Sb<sub>2</sub>STe<sub>2</sub> (No. 160), under biaxial strain of +2.25% in the (0001) plane by SevenNet-0+D3(BJ) (machine-learned potential) -> energy relative to the unstrained cell 3.552 meV/atom, mean in-plane stress, positive in tension 0.871 GPa
PtGe (No. 216), P = 4 GPa by PET-OMat-S (machine-learned potential) -> elastic constant C11 116.6 GPa, elastic constant C12 119.2 GPa, elastic constant C44 -7.87 GPa
SnSiGe2 (P3m1), at 6 GPa by rSCAN -> density of states within about 0.2 eV of the Fermi level 0.059 states/eV per atom
zinc-blende BP (F-43m), +2.25% biaxial strain in the (001) plane, other dimensions held by PBE -> lowest optical phonon at the zone centre (negative if imaginary) 762.5 cm⁻¹, mean electronic relative permittivity 9.201; vs experiment: unstrained BP (zinc-blende, F-43m): electronic permittivity 8.2
GeSc<sub>2</sub>Se<sub>2</sub>Te<sub>2</sub> (No. 160) by rVV10 (remark: without LO-TO splitting) -> highest zone-center phonon 248 cm⁻¹
MgZn<sub>2</sub>O<sub>3</sub> (No. 156), P3m1 ordering, 33% unlike pairs by HSE06@PBE -> theoretical smallest direct gap 2.983 eV; vs experiment: MgZn2O3 (alloy, P63mc): band gap 3.99 eV (film, optical transmission)
CdMn<sub>2</sub>O<sub>4</sub> (No. 70) by PBE -> electron effective mass 0.93 electron masses
Sc<sub>3</sub>InGaN<sub>5</sub> (No. 160) by LDA -> lattice constant a 3.148 Å, lattice constant c 37.70 Å, density 5.996 g/cm³, mean distance to the nearest neighbour 2.195 Å
InGaScAlO<sub>6</sub> (No. 8), uniaxial strain ε = +1.5% along [010] by PET-OMat-S (machine-learned potential) -> energy relative to the unstrained cell 1.944 meV/atom, uniaxial stress, positive in tension 3.453 GPa
Sn<sub>3</sub>Ge<sub>7</sub>C<sub>2</sub> (No. 8) by optB86b-vdW (remark: doubtful) -> density of states within about 0.4 eV of the Fermi level 0.185 states/eV per atom
Ge<sub>3</sub>Si<sub>3</sub>N<sub>8</sub> (No. 5), uniaxial strain ∥ [001]: -4.5%, transverse dimensions constant by PET-OMat-S (machine-learned potential) -> energy relative to the unstrained cell 21.70 meV/atom, uniaxial stress, positive in tension -14.81 GPa
SnO (No. 36) by optB88-vdW -> theoretical band gap 1.2 eV; vs experiment: SnO (P4/nmm): band gap 0.7 eV (indirect, approximate)
rock-salt HfN by RPBE -> elastic constant C44 114.9 GPa, Poisson's ratio (Hill average) 0.257, longitudinal speed of sound in a polycrystal 5.851 km/s, transverse speed of sound in a polycrystal 3.347 km/s, elastic Debye temperature 484.0 K; vs experiment: C44 150 GPa (295 K, neutron scattering), Poisson's ratio 0.25 (cubic), Debye temperature 421 K (B1, calorimetric, computed per mole of metal atoms, not per mole of all atoms, low-temperature specific heat)
HfTaAlC (No. 186) by r2SCAN (remark: doubtful) -> energy relative to the P-3m1 order with 0% unlike pairs -32.47 meV/atom
WVO<sub>4</sub> (No. 10) by RPBE (remark: doubtful: it includes the strain energy of another functional's geometry) -> formation energy -2.1 eV per atom
LaHfCoAu (No. 38) by LDA (remark: doubtful: it includes the strain energy of another functional's geometry) -> formation energy -0.3 eV per atom
LiFeF<sub>3</sub> (No. 36), under biaxial strain of +1.2% in the (001) plane by LDA -> volume 10 Å³ per atom
P<sub>2</sub>Se<sub>3</sub> (No. 14), uniaxial strain ∥ [100]: +2.4%, transverse dimensions constant by PBE+D3(BJ) -> energy relative to the unstrained cell 2.328 meV/atom, uniaxial stress, positive in tension 1.465 GPa
GaBNP (No. 156) by rev-vdW-DF2 -> formation energy -0.4 eV per atom
BaCaTi<sub>2</sub>O<sub>6</sub> (No. 123) by MACE-MPA-0 (machine-learned potential) -> volume 12 Å³ per atom
HfWO<sub>5</sub> (No. 31), biaxially strained by +2% in the (010) plane, cell otherwise fixed by PBE (remark: doubtful) -> energy relative to the unstrained cell 13.31 meV/atom
Ag<sub>5</sub>PS<sub>4</sub>Cl<sub>2</sub> (No. 38) by PBE -> volume 22 Å³ per atom; vs experiment: volume 21.53 Å³/atom (diffraction)
GeCSi6 (Cm), -1.2% biaxial strain in the (100) plane by PET-MAD-S 1.6 (machine-learned potential) -> energy relative to the unstrained cell 3.424 meV/atom, mean in-plane stress, positive in tension -2.556 GPa
WMoTe<sub>4</sub> (No. 187) by PET-OMAD-S (machine-learned potential) (remark: doubtful: it includes the strain energy of another functional's geometry) -> energy relative to the P-3m1 order -0.083 meV/atom
tetragonal BaTiO<sub>3</sub> (No. 99), under biaxial strain of +1.5% in the (001) plane by PBEsol -> theoretical band gap 1.8 eV; vs experiment: unstrained BaTiO3 (perovskite, P4mm): band gap 3.22 eV
TaNbCN (No. 123), uniaxial strain ∥ [001]: +4.5%, transverse dimensions constant by SCAN -> density of states within about 0.2 eV of the Fermi level 0.391 states/eV per atom, mean Fermi velocity 8.267 10⁵ m/s, energy relative to the unstrained cell 39.55 meV/atom, uniaxial stress, positive in tension 24.03 GPa
WRu<sub>2</sub>Co (No. 123) by PBE -> elastic constant C13 240.2 GPa, elastic constant C33 432.4 GPa, elastic constant C44 214.2 GPa, Poisson's ratio (Hill average) 0.272, longitudinal speed of sound in a polycrystal 6.123 km/s, transverse speed of sound in a polycrystal 3.429 km/s
InGa<sub>5</sub>Te<sub>5</sub>Se, 2D sheet, in-plane ε<sub>xx</sub> = ε<sub>yy</sub> = +0.75% by PBEsol -> theoretical smallest direct gap 1.443 eV
In2GaAlN4 (P3m1), P3m1 order with 10% unlike pairs by PET-OMAD-S (machine-learned potential) -> energy relative to the P3m1 order with 20% unlike pairs 1.189 meV/atom
Cu2PdH2 (I4/mmm) by SevenNet-0 (machine-learned potential) (remark: without LO-TO splitting) -> highest zone-center phonon 1517 cm⁻¹
CuO (P42/mmc) by PBE -> density of states within about 0.2 eV of the Fermi level 0.555 states/eV per atom, mean Fermi velocity 2.985 10⁵ m/s
Pb<sub>6</sub>SSe<sub>2</sub>Te<sub>3</sub> (No. 5) by PBE -> formation energy -0.5 eV per atom